DFT-LDA run on β-quartz GeO2 (P6_222), at 3 GPa finished: cell length a = 5.252 Å, length of lattice vector c = 5.931 Å, mass density = 3.678 g/cc, average distance from each atom to its closest neighbor = 1.731 Å, minimum distance from O to its nearest neighbors = 1.731 Å, first-shell O bond distance (max.) = 1.731 Å [measured: GeO2 (phase not stated) at ambient pressure: density = 4.25 g/cm³]
GGA-PBEsol run on Ba4Ta2O9 (P63/m) finished: cell length a = 6.047 Å, length of lattice vector c = 16.45 Å, mass density = 6.727 g/cc, average distance from each atom to its closest neighbor = 2.144 Å, minimum distance from Ba to its nearest neighbors = 2.609 Å, first-shell Ba bond distance (max.) = 3.346 Å [measured: a = 6.189, c = 16.128 Å (diffraction)]
PBE+D3(BJ) run on GaAl2BN4 (Cm) finished: cell length a = 10.53 Å, lattice parameter b = 2.816 Å, length of lattice vector c = 5.107 Å, mass density = 4.184 g/cc, average distance from each atom to its closest neighbor = 1.748 Å, conventional unit-cell parameter β = 93.33 degrees
r²SCAN run on orthorhombic ZnSiN2, at 10 GPa finished: cell length a = 5.161 Å, lattice parameter b = 6.167 Å, length of lattice vector c = 4.959 Å, mass density = 5.112 g/cc, average distance from each atom to its closest neighbor = 1.790 Å, minimum distance from Zn to its nearest neighbors = 1.997 Å [measured: ZnSiN2 (Pna21): a = 5.246, b = 6.28, c = 5.022 Å (powder XRD, on the paper's own axes)]
GGA-PBEsol run on MnFe2Ni9 (P4/mmm), +2.25% biaxial strain in the (001) plane finished: cell length a = 3.575 Å, length of lattice vector c = 10.22 Å, mass density = 8.835 g/cc, average distance from each atom to its closest neighbor = 2.457 Å, minimum distance from Mn to its nearest neighbors = 2.494 Å, first-shell Mn bond distance (max.) = 2.528 Å
PBE+D3(BJ) run on BiSb3Te6 (R3m) finished: cell length a = 4.302 Å, length of lattice vector c = 59.91 Å, mass density = 6.950 g/cc, average distance from each atom to its closest neighbor = 3.050 Å, minimum distance from Bi to its nearest neighbors = 3.060 Å, first-shell Bi bond distance (max.) = 3.233 Å
r²SCAN run on CsBaI3 (Pnma), -1.5% uniaxial strain along [001] finished: cell length a = 9.364 Å, lattice parameter b = 5.361 Å, length of lattice vector c = 20.11 Å, mass density = 4.283 g/cc, average distance from each atom to its closest neighbor = 3.534 Å, minimum distance from Ba to its nearest neighbors = 3.412 Å [measured: CsBaI3 (phase not stated): density = 4.8 g/cm³ (single crystal, Eu-doped)]
GGA-PBE run on AgCuO4 (Imma), -1% uniaxial strain along [010] finished: cell length a = 5.564 Å, lattice parameter b = 6.104 Å, length of lattice vector c = 9.447 Å, mass density = 4.873 g/cc, average distance from each atom to its closest neighbor = 1.951 Å, minimum distance from O to its nearest neighbors = 1.885 Å